First-principles data

Ba3Sn2O7 (space group I4/mmm, no. 139) / MACE-MPA-0 (machine-learned potential) / elastic Debye temperature θD 400.0 K
HfSi4C5 (space group I-4) / DFT (PBEsol) / elastic Debye temperature θD 669.4 K
MgAu2P (space group Cmcm) / MACE-MPA-0 (machine-learned potential) (remark: doubtful: it relaxed to a cell whose proportions differ from the given one's by over 8%) / elastic Debye temperature θD 170.8 K
Al4SbPAs2 (space group Pm, no. 6) / PET-OMat-S (machine-learned potential) / elastic Debye temperature θD 364.9 K
Ni / DFT-LDA / elastic Debye temperature θD 526.5 K; vs experiment: Debye temperature 440 K (calorimetric)
4H-Si (space group P63/mmc) / DFT (PBE) / elastic Debye temperature θD 640.2 K; vs experiment: Si (Fd-3m): Debye temperature 640 K
omega-phase Zr / DFT (PBEsol) / elastic Debye temperature θD 297.5 K; vs experiment: Debye temperature 306.1 K (polycrystal, from elastic constants, from ultrasonic speeds at about 7-11 GPa)
LiNbCl6 (space group R-3, no. 148) / DFT (PBE) / elastic Debye temperature θD 214.3 K
LiGaS2 (space group R-3m, no. 166) / DFT (PBE) / elastic Debye temperature θD 427.0 K
ZrTiCo2Bi2 (space group P-4m2, no. 115) / DFT (PBEsol) / elastic Debye temperature θD 312.1 K
Si4GeSn3 (space group P2, no. 3) / GFN1-xTB (tight binding) / elastic Debye temperature θD 255.3 K
GaInPSb (space group Pmm2, no. 25) / DFT-LDA / elastic Debye temperature θD 274.9 K